Calculated properties

formula, space group, system, functional, remark, result, measured
orthorhombic Cs2AgF4, Cmce, -, SCAN, -, lattice parameter a 14.245 Å; cell length b 6.429 Å; c-axis lattice parameter 6.427 Å, -
α-SnS, Pnma, -, DFT-r2SCAN, -, static dielectric constant κ 23.1, "static permittivity 32 (orthorhombic, distorted NaCl)"
cubic LaB6, Pm-3m, -, RPBE, -, rigidity modulus μ of the isotropic aggregate 124 GPa; isotropic Young's modulus 298 GPa; Poisson's ratio of a randomly oriented polycrystal 0.203; elastic tensor component C11 454 GPa; elastic tensor component C12 23.4 GPa; elastic tensor component C13 23.4 GPa, "Young's modulus 478 GPa (CaB6 type), Poisson's ratio 0.2, C11 453.3 GPa (single crystal, 300 K, sound velocity), C12 18.2 GPa (single crystal, 300 K, sound velocity)"
orthorhombic CeRhAs, Pnma, -, vdW-DF3-opt2, -, magnetization M 0.00 μB/atom, -
Fe2(SeO3)3, P63/m, -, r²SCAN+D3, D3 may have made this false, cell volume per atom 13.9 Å3/atom, "volume 14.04 Å³/atom (293 K, diffraction)"
K2PdSe10, Pbam, -, DFT (LDA), -, cell volume per atom 26.3 Å3/atom, -
CoBr2, P-3m1, -, r²SCAN+D3, D3 may have made this false, formation energy -0.63 eV/atom, "formation enthalpy -220.9 kJ/mol, or -0.7632 eV/atom (C6, 298 K)"
MAX-phase Ti2AlN, -, -, rev-vdW-DF2, -, lattice parameter a 2.980 Å; c-axis lattice parameter 13.578 Å, a = 2.994 Å (hexagonal H phase)
orthorhombic MoI2, Cmce, -, RPBE, it relaxed far from the starting structure, calculated direct band gap 1.59 eV, -
MgIn2S4, Imma, on the r2SCAN structure, GLLB-SC, -, calculated band gap 2.29 eV, -
monoclinic Na2CdGe2S6, Cc, on the r2SCAN structure, G₀W₀@HSE06, -, calculated band gap 4.28 eV, -
triclinic ZnMoO4, -, -, RPBE, it relaxed far from the starting structure, cell volume per atom 16.0 Å3/atom, volume 14.27 Å³/atom (diffraction)
chalcopyrite LiInTe2, I-42d, -, revPBE, -, formation energy -0.66 eV/atom, -
hexagonal Cr2GaC, P63/mmc, -, vdW-DF2, -, rigidity modulus μ of the isotropic aggregate 84.0 GPa; isotropic Young's modulus 206 GPa; Poisson's ratio of a randomly oriented polycrystal 0.229; elastic tensor component C11 230 GPa; elastic tensor component C12 61.7 GPa; elastic tensor component C13 79.8 GPa, -
monoclinic Li2SO4·H2O, P21, -, DFT-PBE, -, static dielectric constant κ 5.2, "static permittivity 10 (single crystal, 300 K, largest value)"
zircon-type TbPO4, -, -, DFT-r2SCAN, the highest of several in any direction, LO phonon frequency at Γ 1183 cm^-1, -